Computed values

PET-OMat-S (machine-learned potential) predicts that Bi₂ScAlO₆ [P4/mmm, no. 123] (pressurized to 6 GPa) has an average volume per atom of 12 Å^3/atom. DFT (r2SCAN) gives TaNbMoP₃ [Amm2, no. 38] a ΔHf of -0.9 eV/atom. revPBE gives Ba2CaOsO6 [Fm-3m] (+2.25% biaxial strain in the (111) plane, other dimensions held) a near-Fermi-level density of states (DOS, window half-width ≈ 0.2 eV) of 0.468 states/eV per atom, a spin polarization P close to the Fermi level of 91.87 %, a maximum spin magnetic moment on a single atom of 0.855 μ_B, a ΔE vs. the undeformed cell of 10.43 meV atom⁻¹ and an average of the two in-plane principal stresses (tension taken as positive) of 4.519 GPa. DFT (PBE) gives Mg₄CdO₅ [Immm, no. 71] (remark: doubtful: the cell isn't fully relaxed) a conduction-band effective mass of 0.29 mₑ. PBE+D3(BJ) predicts that Hf₃ZrSe₈ [C2/m, no. 12] ((100) biaxial strain, ε = +2%) has a ΔE vs. the undeformed cell of 7.886 meV atom⁻¹ and an average of the two in-plane principal stresses (tension taken as positive) of 2.565 GPa. DFT (PBE) predicts that Pb₂TiMnO₆ [P4/mmm, no. 123] ((001) biaxial strain, ε = -2%) has a lattice strain perpendicular to the (001) planes of 1.806 %. SevenNet-l3i5+D3(BJ) (machine-learned potential) gives ScY₂AlN₄ [P4̄2m, no. 111] a C44 of 51.96 GPa. PET-OMAD-S (machine-learned potential) predicts that Ti₃HfO₈ [Pm, no. 6] has an average volume per atom of 17 Å^3/atom. DFT (r2SCAN) gives ThAsTe [P4/nmm, no. 129] a calculated band gap of 0.0 eV. PET-MAD-S 1.6 (machine-learned potential) gives InGaO₃ [R3̄, no. 148] ((0001) biaxial strain, ε = +2.4%) a ΔE vs. the undeformed cell of 15.30 meV atom⁻¹ and an average of the two in-plane principal stresses (tension taken as positive) of 8.965 GPa. PBEsol+U predicts that HgZn3Se2Te2 [P3m1] (-1.5% biaxial strain in the (0001) plane) has an average volume per atom of 26 Å^3/atom. optB88-vdW gives alpha-Ta an average volume per atom of 18 Å^3/atom. In experiments on Ta (Im-3m), the volume is 18.01 Å³/atom (diffraction). DFT (PBE) predicts that NaCaAsO₄ [Pnma, no. 62] (remark: without LO-TO splitting) has a top zone-centre optical mode of 835 cm⁻¹. DFT (PBEsol) predicts that wurtzite ZnS ((101̄0) plane strained biaxially by +1.5%, remaining dimensions unchanged) has a mean nearest-neighbor separation of 2.338 angstrom, a shortest center-to-vertex distance in the S coordination polyhedron of 2.338 angstrom and a longest S bond length in the first coordination shell of 2.352 angstrom. DFT (PBE) predicts that InGaAlAs₃ [P3m1, no. 156] (uniaxially strained by +0.75% along [112̄0]) has a ΔE vs. the undeformed cell of 0.330 meV atom⁻¹ and a longitudinal stress in uniaxial tension (+) or compression (−) of 0.585 GPa. PW91 predicts that Hf₅ZrC₂N₄ [P3̄m1, no. 164] (remark: doubtful: it includes the strain energy of another functional's geometry) has a ΔHf of -1.5 eV/atom. PET-OMAD-S+D3(BJ) (machine-learned potential) gives AgInCl₄ [C2/m, no. 12] ((100) biaxial strain, ε = -1.5%) an average volume per atom of 23 Å^3/atom. DFT (LDA) gives TiF [P6₃/mmc, no. 194] (pressurized to 10 GPa) a mass per unit volume of 5.596 g/cm^3, a mean nearest-neighbor separation of 2.250 angstrom and a minimum Ti–neighbor distance d_min of 2.250 angstrom. DFT (LDA) gives Mg₄Zn₃O₇ [R3̄m, no. 166] (uniaxially strained by +3% along [11̄00]) a calculated band gap of 2.0 eV. r2SCAN+D3(BJ) gives NbMo₃S₈ [Pmm2, no. 25] ((010) biaxial strain, ε = -2.4%) a near-Fermi-level density of states (DOS, window half-width ≈ 0.4 eV) of 0.237 states/eV per atom, a ΔE vs. the undeformed cell of 19.20 meV atom⁻¹ and an average of the two in-plane principal stresses (tension taken as positive) of -7.160 GPa. MACE-MPA-0 (machine-learned potential) predicts that Li₂TaSbO₆ [R3, no. 146] (under +1.5% shear between [0001] and [112̄0]) has a ΔE vs. the undeformed cell of 0.833 meV atom⁻¹ and a τ of 1.642 GPa. PBE0@PBE gives WMoTe4 [Pmma] (+0.5% uniaxial strain along [001]) a calculated minimum vertical band gap of 1.938 eV. MACE-MPA-0 (machine-learned potential) gives Pt2O [P-3m1] (remark: doubtful: it relaxed to a cell whose proportions differ from the given one's by over 8%) an average volume per atom of 13 Å^3/atom. DFT (r2SCAN) gives MgZn₂O₃ [Cm, no. 8] ((100) plane strained biaxially by +3.6%, remaining dimensions unchanged) a directional harmonic mean hole mass ⟨1/mh*⟩⁻¹ of 0.799 mₑ, a ΔE vs. the undeformed cell of 28.20 meV atom⁻¹ and an average of the two in-plane principal stresses (tension taken as positive) of 9.988 GPa. PET-OMat-S (machine-learned potential) predicts that TaAlW₅Mo [R3m, no. 160] has a polycrystalline shear modulus in the Voigt-Reuss-Hill approximation of 90.67 GPa, a Young's modulus (Voigt–Reuss–Hill average) of 242.4 GPa, a C11 of 385.3 GPa, a C12 of 189.7 GPa, a C13 of 165.7 GPa and a C33 of 412.6 GPa. DFT (r2SCAN) predicts that Ca₂TiNbO₆ [P4/mmm, no. 123] (constrained to the Sr₂TiNbO₆ lattice) has a near-Fermi-level density of states (DOS, window half-width ≈ 0.2 eV) of 0.206 states/eV per atom. vdW-DF-cx predicts that HfSnS₄ [P3̄m1, no. 164] has a calculated band gap of 0.8 eV. rSCAN gives Al3AsSe3 [R3m] a near-Fermi-level density of states (DOS, window half-width ≈ 0.2 eV) of 0.510 states/eV per atom. DFT (r2SCAN) predicts that LaBiFe2O6 [R3] (-1.6% biaxial strain in the (0001) plane) has a magnetization M of 1.0 μ_B/atom. DFT (r2SCAN) predicts that NbSbI [P6̄m2, no. 187] has a calculated band gap of 0.0 eV. DFT (PBE) gives LiCr₂InF₈ [I422, no. 97] a ΔHf of -2.5 eV/atom. DFT (PBE) gives Pt4GeSi3 [Pm] a ΔHf of -0.6 eV/atom.